Computed values

Ti2ZrHfTe8 [P2/m], superlattice with a 1 + 1 repeat by r2SCAN-L => density of states within about 0.4 eV of the Fermi energy 0.417 states/eV per atom
GeIBr [P-3m1], superlattice with a 2 + 2 repeat by r2SCAN+rVV10 => atomic volume 32.2 Å³ per atom
ZrHfCN [P-6m2], superlattice with a 2 + 2 repeat by r2SCAN meta-GGA => calculated density 9.995 g/cc, average nearest-neighbor distance 2.285 angstrom, lattice constant a 3.239 angstrom, unit-cell edge length c 10.82 angstrom, mean bond length at the N site for 6-fold coordination 2.309 angstrom, mean bond length at the C site for 6-fold coordination 2.307 angstrom
Mn2CoSn [F-43m] by RPA@PBEsol (remark: doubtful: it includes the strain energy of another functional's geometry) => heat of formation -0.02 eV/atom
YGe3 [Cmcm] by HSE06 hybrid DFT => atomic volume 20.5 Å³ per atom
zinc diarsenide [I4122] by DFT (PBEsol) => atomic volume 20.9 Å³ per atom [experiment: ZnAs2 (P21/c): volume = 23.29 Å³/atom (diffraction)]
MgP2 [I4122] by HSE06 hybrid DFT => Hill shear modulus 25.06 GPa, Young's modulus (Voigt–Reuss–Hill average) 64.38 GPa, elastic constant C11 61.38 GPa, elastic constant C12 44.18 GPa, elastic constant C13 34.23 GPa, elastic constant C33 106.6 GPa
BaSr3In4As2P2 [Cm], 2 + 2 superlattice by PET-MAD-S 1.6 (machine-learned potential) => atomic volume 31.1 Å³ per atom
Pt3Pd3Ta2Mg4 [P4/mmm], superlattice with a 1 + 1 repeat by DFT (PBEsol) => density of states within about 0.4 eV of the Fermi energy 0.438 states/eV per atom
Ta2YLaO8 [P2], superlattice with a 1 + 1 repeat by BLYP => reciprocal of the direction-averaged inverse hole effective mass 2.124 mₑ
In2Cu2PtPdZr2 [P-4m2], superlattice with a 1 + 1 repeat by optPBE-vdW => density of states within about 0.4 eV of the Fermi energy 0.452 states/eV per atom
silicon diselenide [Ibam] by r2SCAN+D3(BJ) (remark: doubtful: it relaxed to a cell whose proportions differ from the given one's by over 8%) => atomic volume 28.0 Å³ per atom [experiment: volume = 28.25 Å³/atom (diffraction)]
CuLiBa2As2 [C2/m], superlattice with a 1 + 1 repeat by DFT (PBEsol) => heat of formation -0.74 eV/atom
CdHgC2N4 [P-3m1], 3 + 3 superlattice by HSE06 hybrid DFT => calculated band gap E_g 2.15 eV
Ir2CoMo [P4/mmm] by HSE06 hybrid DFT => heat of formation 0.02 eV/atom
Hf4Fe3Ir [P4/mmm] by DFT (PBEsol) => net spin moment 0.10 μ_B/atom